Task: estimate the HSE result for Ti2MoGe6 [C222].
Answer: density of electronic states g(E) within roughly 0.2 eV on either side of the Fermi level 0.242 states/eV per atom

Q: What does PBEsol+DMFT give for FeNi3S4 [P-43m]?
A: The largest paramagnetic-state d-shell local moment at long times is 0.613 μB, the maximum short-time (τ = 0) d-shell moment is 1.897 μB and the quasiparticle mass enhancement 1/Z is 1.546.

Q: What does WC give for W2RuCo3 [R-3m]?
A: The total magnetic moment per atom is 0.41 Bohr magnetons per atom.

Q: What does r²SCAN give for Pt2Ni [Immm] (no spin)?
A: The density of electronic states g(E) within roughly 0.4 eV on either side of the Fermi level is 1.691 states/eV per atom and the energy with respect to the ferromagnetically initialized state is 154.3 meV per Ni atom.

Q: What does LAK give for TiAgAl3 [No. 156] (pressure: 15 GPa)?
A: The density of electronic states g(E) within roughly 0.2 eV on either side of the Fermi level is 0.511 states/eV per atom.

Q: What does GGA-PBEsol give for La3Y2LuO9 [No. 156] (biaxial ε_∥ = -2.25%, (10-10) plane)?
A: The atomic volume is 14.3 Å^3/atom.

Q: What does PET-OMat-S (machine-learned potential) give for MgAgZn2S4 [No. 40]?
A: The atomic volume is 21.7 Å^3/atom.

Task: estimate the r²SCAN result for UBi2O6 [No. 164] (+1.5% biaxial (0001) strain at constant perpendicular cell length).
Answer: average nearest-neighbour interatomic distance 2.210 Å, shortest U–neighbor distance in the first coordination shell 1.986 Å and longest U bond length in the first coordination shell 1.986 Å

Task: estimate the SevenNet-l3i5 (machine-learned potential) result for FeCoPd2 [No. 156] (remark: without LO-TO splitting).
Answer: highest-frequency Γ mode without LO–TO splitting 353 cm^-1

Q: What does r2SCANh give for SrB2PbO6 [No. 148] (biaxial ε_∥ = -1.5%, (0001) plane)?
A: The calculated VBM–CBM gap is 3.56 eV.

Q: What does OFR2 give for C12H16NiO2S8 [P-1] (at 4 GPa)?
A: The electron band mass is 1.70 m₀.

Q: What does BLYP+D3 give for Zn4SnSiO8 [No. 156]?
A: The direction-averaged hole mass m_h (harmonic mean) is 1.541 m₀.

Q: What does r²SCAN give for gamma-lithium phosphate (biaxial ε_∥ = +1%, (010) plane)?
A: The calculated VBM–CBM gap is 6.61 eV.
Measurements on unstrained Li3PO4 (Pnma) find an optical gap of 8.16 eV (single crystal, 293 K, optical absorption edge at K = 100 cm-1).

Task: estimate the GGA-PBEsol result for ZnPbTe2 [No. 123].
Answer: lowest optical phonon frequency at Γ (imaginary shown as negative) -73.61 cm^-1

Q: What does r²SCAN give for Si2CGe [No. 8] (biaxial ε_∥ = +0.75%, (001) plane)?
A: The calculated VBM–CBM gap is 0.00 eV.

Task: estimate the PET-OMat-S (machine-learned potential) result for sodium bismuth sulfide [No. 160].
Answer: lowest optical phonon frequency at Γ (imaginary shown as negative) 77.50 cm^-1